When TiSe2 (P-3c1) is measured, the band gap is 0.09 eV (film, 3 layers, 10 K, ARPES). HSE gives TiSe2 (titanium selenide) in Pbcn, no. 60 a theoretical minimum direct band gap of 0.662 eV.
HSE gives the Cs-Rb-Cu-Sn compound CsRb3Cu2Sn2 in Pm, no. 6 (biaxially strained by +1% in the (010) plane) an electronic density of states near the Fermi level (within about 0.2 eV) of 0.493 states/eV per atom.
rMS-RPBEl predicts that Sr2HfFeO6 in Fm-3m has an average volume per atom of 12.4 Å3/atom.
r²SCAN gives FeRuPtAu5 in Pmm2 a polycrystalline longitudinal elastic wave velocity v_l of 3.569 km s⁻¹, a v_t (polycrystal) of 1.408 km s⁻¹ and a Debye characteristic temperature from elastic data of 187.5 K.
r²SCAN gives Ti5Mo in P-3m1 (on the lattice of V5Mo) a theoretical bandgap of 0.00 eV.
MACE-MPA-0 (machine-learned potential) gives Ir3AgCu2 in P3m1 an elastic stiffness coefficient c44 of 52.36 GPa, a Poisson's ratio from the Hill-averaged bulk and shear moduli of 0.328, a polycrystalline longitudinal elastic wave velocity v_l of 4.499 km s⁻¹, a v_t (polycrystal) of 2.275 km s⁻¹ and a Debye characteristic temperature from elastic data of 313.1 K.
DFT-LDA gives HfMnIrGe in F-43m (on the lattice of TiMnIrGe) a Hill shear modulus of 124.8 GPa, a VRH-averaged elastic modulus E of 335.9 GPa, an elastic stiffness coefficient c11 of 539.3 GPa, an elastic stiffness coefficient c12 of 274.6 GPa and an elastic stiffness coefficient c44 of 120.0 GPa.
PET-OMat-S (machine-learned potential) predicts that Mg4Pd3Zn in R-3m has a bulk modulus B of 81 GPa.
r²SCAN gives Hf3TiPt6 in Amm2 (+1% biaxial strain in the (001) plane) a lattice constant a of 4.891 Å, a unit cell dimension b of 4.893 Å, a lattice parameter c of 14.47 Å, a crystallographic density D_x of 16.82 g/cm³, an average nearest-neighbour interatomic distance of 2.726 Å and a minimum first-shell coordination distance d_min of Ti of 2.690 Å.
GGA-PBEsol predicts that Co7GeSi6 in P4/mmm, no. 123 has a lattice constant a of 2.718 Å, a lattice parameter c of 20.22 Å, a crystallographic density D_x of 7.263 g/cm³ and an average nearest-neighbour interatomic distance of 2.384 Å.
r²SCAN+rVV10 predicts that C2H5N7O4 in P2_1/c, no. 14 (at p = 1 GPa) has a theoretical bandgap of 2.46 eV.
PET-OMAD-S+D3(BJ) (machine-learned potential) predicts that Y2BiSbO6 in R3, no. 146 has an average volume per atom of 14.7 Å3/atom.
When Ta2Ni (C16, I4/mcm) is measured, the band gap is 0 eV (a metal, no gap). HSE predicts that Ta2Ni in I4/mmm has a theoretical bandgap of 0.00 eV.
optB86b-vdW predicts that Zr2FeGaC (zirconium iron gallium carbide) in P4/mmm, no. 123 (remark: not the ground state) has a magnetic moment of 0.37 μB per atom.
optPBE-vdW predicts that Zr27O49 (zirconium oxide) in P3m1, no. 156 has a theoretical minimum direct band gap of 0.398 eV.
r²SCAN gives FeV3P4 (iron vanadium phosphide) in Pm, no. 6 (remark: doubtful) an electronic density of states near the Fermi level (within about 0.2 eV) of 0.430 states/eV per atom, a spin polarization near E_F of 7.90 % and a largest on-site spin moment of 1.837 Bohr magnetons.
MACE-MPA-0 (machine-learned potential) predicts that Mn6ZnSiN2 in P4/mmm, no. 123 (remark: without LO-TO splitting) has a highest phonon wavenumber at q = 0 (without LO–TO splitting) of 578 cm-1.
GGA-PBEsol gives ordered Sr0.8Ca0.2O in I4/m, no. 87 an average volume per atom of 16.3 Å3/atom.
MACE-MPA-0 (machine-learned potential) gives MgY2SiO6 in R-3, no. 148 an E_form of -3.26 eV/atom.
r²SCAN+D3(BJ) gives GeBr4 in C2/c, no. 15 (at p = 8 GPa) an electron effective mass of 0.98 m0.
PET-OMat-S (machine-learned potential) predicts that Rb2Sc2Bi2S in I4/mmm has an average volume per atom of 34.1 Å3/atom.
r²SCAN+rVV10 predicts that the Cu-Ni-Ag-In compound Cu3Ni2AgIn2 in R3m, no. 160 has an electronic density of states near the Fermi level (within about 0.2 eV) of 0.416 states/eV per atom.
MS1 gives BaSrTiS4 (barium strontium titanium sulfide) in P2_1/m, no. 11 (remark: doubtful: it includes the strain energy of another functional's geometry) an E_form of -1.95 eV/atom.
AM05 gives Ba4ZnO5 (barium zinc oxide) in I4, no. 79 an electron effective mass of 0.37 m0.